Calculated properties

- Au3La3Sb4 in I-43d, #220: r²SCAN calculated direct gap E_g,dir 0.831 eV [expt.: smallest direct gap 0.7 eV (polycrystal, optical reflectivity)]
- ScGe3O6H3 in R3m, #160: GGA-PBEsol atomic volume 13.4 Å3/atom
- C3I3N3 in R-3c, #167, at 4.5 GPa: HSE06+D3 (remark: doubtful) m_h* (harmonic average over directions) 1.759 m0
- Y2Sr2O5 in P4/mmm, #123, on the lattice of Sr2Sc2O5: DFT-LDA calculated direct gap E_g,dir 2.615 eV